DFT results

* w-BN, -0.75% biaxial strain in the (0001) plane: non-SCC DFTB (tight binding) mean electron effective mass 0.57 m_e
* MgGeN2 (P21/c, No. 14), +2% biaxial strain in the (010) plane, other dimensions held: PBEsol energy relative to the unstrained cell 8.499 meV/atom, mean in-plane stress, positive in tension 5.803 GPa
* Y2MnO4 (Cmce, No. 64): PBE+U formation energy -3.23 eV/atom
* ZrWC2 (Pmm2, No. 25), -3% uniaxial strain along [001]: LDA volume 11.3 Å³/atom
* Ga2AlAsSb2 (P3m1, No. 156), +0.5% biaxial strain in the (0001) plane: SevenNet-l3i5 (machine-learned potential) lowest optical phonon at the zone centre (negative if imaginary) 42.62 cm⁻¹
* NaSbF6 (Fm-3m, No. 225): GLLB-SC mean electron effective mass 1.35 m_e
* Re2MoO9 (P4/mmm, No. 123): LDA density of states within about 0.4 eV of the Fermi level 0.162 states/eV per atom
* BaCaTi2O6 (Imm2, No. 44): PBE (remark: doubtful) hole mass (harmonic mean over directions) 1.403 m_e
* orthorhombic SiS2 (Ibam): PBE+D3(BJ) (remark: without LO-TO splitting) highest zone-center phonon frequency 612 cm-1; vs experiment: highest zone-centre phonon 630 cm⁻¹ (bulk chain structure of edge-sharing tetrahedra, Raman)
* Y3Sc4N7 (C2/m, No. 12), -3.6% biaxial strain in the (001) plane: PBE longest distance from Y to its first shell of neighbours 2.430 Å, strain normal to the (001) plane 2.114 %
* Cu2InScO4 (P2/m, No. 10): r2SCAN density 5.463 g/cm³, mean distance to the nearest neighbour 1.912 Å, lattice constant a 5.675 Å, lattice constant b 3.268 Å, lattice constant c 6.043 Å, β of the conventional cell 107.9 °
* BiSbTe3, nanosheet: LDA electron affinity 4.55 eV
* WVS3Te (P3m1), on the lattice of WMoS3Te: LDA density of states within about 0.2 eV of the Fermi level 0.586 states/eV per atom, largest spin moment on one atom 0.047 μB
* HfNbCN (R3m, No. 160): LDA formation energy -1.38 eV/atom
* RbCdSb (P4/nmm): PBEsol bulk modulus 23 GPa
* Zn3Al5 (P2/m, No. 10), on the lattice of Cd3Al5: optB88-vdW computed band gap 0.00 eV
* MnCoTi2O6 (R3, No. 146): PBEsol (remark: not the ground state) formation energy -2.32 eV/atom
* CdZnTe2 (P3m1): PBE (remark: without LO-TO splitting) highest zone-center phonon frequency 163 cm-1
* YLaAl2O6 (R3, No. 146): PBEsol volume 11.7 Å³/atom
* KVF4 (Pmmn, No. 59): r2SCAN computed gap between filled and empty bands at the mesh's k-points, which can be wider than the band gap (0 if under 0.1 eV) 0.97 eV
* In3AlP3As (Amm2, No. 38), on the lattice of In3AlP3Sb: LDA density of states within about 0.2 eV of the Fermi level 0.502 states/eV per atom
* Sn2GeSi3N8 (Pm, No. 6): PET-OMat-S (machine-learned potential) volume 12.8 Å³/atom
* NbW3Se4Te4 (Pm, No. 6), +4.5% shear strain between [010] and [100]: PBE+D3(BJ) mean distance to the nearest neighbour 2.603 Å, shortest distance from Te to its first shell of neighbours 2.708 Å, longest distance from Te to its first shell of neighbours 2.776 Å
* Sr2FeTeO6 (Fm-3m, No. 225): PBEsol largest spin moment on one atom 3.631 μB